crystal; symmetry; lab value; functional; G-modulus [GPa]; modulus of elasticity [GPa]
Ag3 O12 V4; C2; -; r2SCAN+U; 15; 42
MgNi6As4; P-6m2; -; r2SCAN meta-GGA; 38; 104
Cr1 O4 Ta1; I41md; Cr1 O4 Ta1 (alloy, P42/mnm): shear modulus = 107 GPa, Young's modulus = 268 GPa; r2SCAN meta-GGA; 115; 296
Co3 Pt1; Pm-3m; -; r2SCAN meta-GGA; 101; 260
Ir2 O6 Sc1; P-31m; -; r2SCAN meta-GGA; 51; 141
Bi4 Na2 O7; C2/c; -; r2SCAN meta-GGA; 12; 28
Se1 Ti1; Pnma; -; r2SCAN meta-GGA; 68; 168
rock-salt InP; Fm-3m; InP (F-43m): shear modulus = 33 GPa, Young's modulus = 86 GPa; r2SCAN meta-GGA; 42.2; 109
Al1 K2 Na1 O3; Cmme; -; r2SCAN meta-GGA; 41; 101
Hf1 Re1 Ta1; Imma; -; r2SCAN meta-GGA; 96; 251
defect zinc-blende Si3P4; -; -; r2SCAN meta-GGA; 62; 146
Bi1 Cl1 O2 Zn1; P21/m; -; r2SCAN meta-GGA; 20; 52
ZrTaSb; I4/mmm; -; r2SCAN meta-GGA; 47; 128
cubic Laves phase YIr2; -; -; DFT (PBEsol); 97; 252
Ca1 Cu1 Sb1; P63/mmc; -; r2SCAN+rVV10; 41.1; 101
HfMn; Fd-3m; -; r2SCAN meta-GGA; 75; 180